compound & symmetry & case & functional & remark & result & lab value \\
\hline
SiP & C2/m & sheet, 3 layers & DFT (LDA) & - & electron affinity 4.34 eV & - \\
InScAl2O6 & P21/c & (010) surface, 10.3 Å film & PBE0 & - & ionization energy 7.53 eV & - \\
monoclinic Sc$_3$In$_3$AlN$_7$ & Cm & neutral scandium-site vacancy (site 2 of 3), 28-atom cell & DFT-r2SCAN & doubtful: the moment doesn't fit the electron count, so bands are partly filled on this k-mesh & net spin moment of the cell 1.496 μB; largest spin moment on one atom 0.425 μB & - \\
cubic PdSe$_2$ & Pa$\bar{3}$ & - & SevenNet-l3i5 (machine-learned potential) & - & volume 20.5 Å³/atom & PdSe2 (Pbca): volume 21.20 Å³/atom (diffraction) \\